Calculated properties

formula  space group  case  method  remark  result  experiment
Sc3Bi2Se  Immm  -  r2SCAN meta-GGA  -  lowest zone-centre optic mode frequency (negative when imaginary) 52.39 cm-1  -
NbSnPtS6  P3m1  -  r2SCAN+D3(BJ)  -  DOS near EF (about ±0.2 eV) 0.257 states/eV per atom  -
FeAuNi  I4mm  -  r2SCAN meta-GGA  -  calculated Eg 0.00 eV  -
BaLaTe2  R-3m  under biaxial strain of -1% in the (0001) plane  HSEsol+SOC  -  mean atomic volume 36.3 Å³/atom  -
Ti3Pt4  I4/mmm  uniaxial strain ε = +1.6% along [100]  PET-MAD-S 1.6 (machine-learned potential)  -  mean atomic volume 16.0 Å³/atom  -
Ca2AgIn  P4/mmm  -  PET-OMat-S (machine-learned potential)  -  C11 69.63 GPa; C12 11.20 GPa; C13 23.45 GPa; C33 58.62 GPa; C44 25.61 GPa  -
Pb7S2Se2Te3  R-3m  -  DFT (PBEsol)  -  C13 39.79 GPa; C33 71.81 GPa; C44 47.13 GPa; Voigt-Reuss-Hill Poisson ratio ν_VRH 0.261; longitudinal acoustic velocity (polycrystalline average) 3.303 km/s; vt (polycrystal) 1.878 km/s  -
Ga2AlSb3  P6_3mc  -  DFT (PBEsol)  without LO-TO splitting  highest-frequency Γ mode without LO–TO splitting 323 cm-1  -
Cd2HgZnSTe3  Amm2  -  DFT-LDA  -  mean atomic volume 29.6 Å³/atom  -
CsPOBrCl3  P1  -  r2SCAN meta-GGA  -  mean atomic volume 29.5 Å³/atom  -
LaSbAs  P-6m2  -  r2SCAN meta-GGA  -  formation enthalpy -0.83 eV/atom  -
Cd2SnSiP4  I-4  -  mBEEF  -  conduction-band effective mass 0.14 mₑ  -
ZrIBr2  Ama2  -  r2SCAN+rVV10  -  DOS near EF (about ±0.4 eV) 0.558 states/eV per atom  -
CsRbK2I4  P2/m  -  DFT (PBEsol)  -  lowest zone-centre optic mode frequency (negative when imaginary) 24.01 cm-1  -
LaY3Pd4O10  Pm  -1.2% biaxial strain in the (001) plane  PBE0  -  calculated lowest direct band-gap energy E_dir 3.878 eV  -
Sn2TaS3Te3  P3m1  -  optB86b-vdW  -  formation enthalpy -0.40 eV/atom  -
MgCdSn2P4  I-4  -  optB88-vdW  -  mean atomic volume 26.3 Å³/atom  -
Co4NbV3  I4/mmm  -  DFT (PBEsol)  -  mean atomic volume 11.9 Å³/atom  -
Sc2NiAl8  P4/mmm  -  r2SCAN meta-GGA  -  formation enthalpy -0.51 eV/atom  -
K2MgCl2I2  I4/mmm  -  HSE06 hybrid DFT  -  mean atomic volume 32.7 Å³/atom  -
chalcopyrite AgInSe2  I-42d  uniaxial strain ε = -1.5% along [110]  HSE06 hybrid DFT  -  mean atomic volume 28.1 Å³/atom  unstrained AgInSe2 (I-42d): volume = 27.00 Å³/atom (diffraction)
Nb6IrSn  Pm-3  -  r2SCAN meta-GGA  -  DOS near EF (about ±0.2 eV) 1.048 states/eV per atom  -
Ta2AlCo5  C222  -  LAK  -  calculated Eg 0.00 eV  -
LiTl2GaF6  P-3m1  -  DFT (PBEsol)  doubtful  directionally averaged hole effective mass (harmonic mean) 1.576 mₑ  -